DFT results

Compound; Symmetry; System; experiment; Functional; Remark; Result
Cd2SSe; P63mc; -; -; PBE; -; softest optical mode frequency at q = 0 (negative if unstable) 23.99 cm-1
AlPb2NbO6; Pmm2; -; -; HSE06; -; computed VBM–CBM gap 2.8 eV
GePb9; #160; -; -; LDA; -; volume per atom 38 Å^3/atom
BiFeAsS; #129; -; -; PBE; -; ΔHf 0.1 eV per atom
Mo2SeTe3; P-6m2; -1% biaxial strain in the (0001) plane; -; LDA; -; computed VBM–CBM gap 0.3 eV
ordered In0.75Al0.25P0.5As0.5; #8; (100)-plane biaxial strain: +4.5%, cell clamped out of plane; -; LDA; doubtful: the gap is so narrow that the bands may be crossed or inverted; computed VBM–CBM gap 0.1 eV
CaLi2SiO4; #121; 2.5 GPa; -; PBE; -; computed VBM–CBM gap 5.7 eV
Nb-W compound Nb2W5; #12; +1% uniaxial deformation along [100]; -; PBE; -; density of electronic states g(E) within roughly 0.2 eV on either side of the Fermi level 0.426 states/eV per atom
Sn3S2Se; P-3m1; -; -; LDA; -; ΔHf -0.5 eV per atom
Rb2Co4O7 (rubidium cobalt oxide); #12; -; -; PBE+U; -; "lattice parameter along the a axis 5.149 Å; b 8.845 Å; cell length c 6.843 Å; conventional-cell β 91.10 degrees"
bayerite H3AlO3; P21/c; -; -; PBE0@PBE; -; computed minimum vertical band gap 8.238 eV
WS3 (tungsten sulfide); #129; 3 GPa; -; GFN1-xTB (tight binding); doubtful: it relaxed to a cell whose proportions differ from the given one's by over 8%; volume per atom 25 Å^3/atom
chalcopyrite InAgS2; #122; -3% biaxial strain parallel to (110); -; SevenNet-l3i5 (machine-learned potential); -; softest optical mode frequency at q = 0 (negative if unstable) 30.88 cm-1
B2 ScRu; Pm-3m; -; volume = 16.43 Å³/atom (diffraction); r2SCAN+SOC; -; volume per atom 16 Å^3/atom
MnMgGe2O6; #15; -; -; r²SCAN; -; computed Eg sampled on the k-grid (possibly larger than the full-zone gap, set to 0 when less than 0.1 eV) 1.13 eV
InAu2Sb3 (indium gold antimonide); #156; -; -; PET-OMAD-S (machine-learned potential); -; volume per atom 30 Å^3/atom
Pb2SO5; #12; -; -; r²SCAN; -; me* 0.59 m_0
Mg-Zr compound MgZr; #187; -; -; PBEsol; -; volume per atom 22 Å^3/atom
LaCrGe3 (lanthanum chromium germanide); #194; -; saturation moment per atom = 0.25 μB (hexagonal); LDA; -; net magnetization 0.2 μB/atom
ordered Si0.5Ge0.5; #40; -2% uniaxial deformation along [010]; -; Tersoff (force field); -; softest optical mode frequency at q = 0 (negative if unstable) 125.4 cm-1
ordered Mg0.25Cd0.25Zn0.5O; #6; -; -; PBEsol; -; me* 0.18 m_0
ordered Hf0.5Ti0.5N; #12; C2/m atomic arrangement; -; PBEsol; -; density of electronic states g(E) within roughly 0.4 eV on either side of the Fermi level 0.380 states/eV per atom
Zn2HgSeTe2; #119; -; -; PBEsol+D3(BJ); -; bulk modulus 53 GPa
Sc6GaN7 (scandium gallium nitride); #71; -1% biaxial strain parallel to (100); -; PBEsol; -; "ΔE vs. the undeformed cell 3.542 meV/atom; direction-averaged in-plane stress σip (positive for tension) -4.997 GPa"